{"formula": "cesium mercury telluride CsHgTe", "sg": "C2/m", "xc": "r²SCAN", "volume [Å3/atom]": 49.5}
{"formula": "In2Te2S", "sg": "Imm2", "xc": "r2SCAN+rVV10", "volume [Å3/atom]": 32.7}
{"formula": "α-tin selenide", "xc": "optB86b-vdW", "volume [Å3/atom]": 27.0, "observed": "SnSe (Fm-3m): volume 27.27 Å³/atom (diffraction)"}
{"formula": "potassium cadmium iodide KCdI3", "sg": "Pnma", "xc": "HSE06", "volume [Å3/atom]": 38.8}
{"formula": "Heusler Ru2TiSn", "xc": "r²SCAN", "volume [Å3/atom]": 15.3}
{"formula": "Au-Cd-In compound Au6CdIn", "sg": "Amm2", "xc": "r²SCAN", "volume [Å3/atom]": 18.2}
{"formula": "WMo7", "sg": "R-3m", "xc": "r²SCAN", "volume [Å3/atom]": 15.7}
{"formula": "potassium gallium oxide K2Ga4O7", "sg": "P-31m", "xc": "r2SCAN+rVV10", "volume [Å3/atom]": 11.8}
{"formula": "beryllium gallium tin phosphide Be15GaSn16P32", "sg": "P-4", "xc": "r²SCAN", "volume [Å3/atom]": 20.1}
{"formula": "Tc2Fe3Al4", "sg": "P-3m1", "xc": "r²SCAN", "volume [Å3/atom]": 13.3}
{"formula": "Bi2OSe2", "sg": "P4/nmm", "xc": "r2SCAN+rVV10", "volume [Å3/atom]": 23.9}
{"formula": "Ta-V compound TaV2", "sg": "I4/mmm", "xc": "r²SCAN", "volume [Å3/atom]": 15.4, "observed": "TaV2 (Fd-3m): volume 15.29 Å³/atom (diffraction)"}
{"formula": "Ta-Zn compound Ta8Zn", "sg": "I4/mmm", "xc": "r2SCAN+rVV10", "volume [Å3/atom]": 17.5}
{"formula": "Sr2Pd4In3", "sg": "Cmce", "xc": "r²SCAN", "volume [Å3/atom]": 21.9}
{"formula": "Ti-Tc-Tl compound Ti3Tc2Tl", "sg": "P4/mmm", "xc": "r²SCAN", "volume [Å3/atom]": 16.4}
{"formula": "Tm3Al5O12 (thulium aluminum garnet)", "sg": "Ia-3d", "xc": "r²SCAN", "volume [Å3/atom]": 10.5}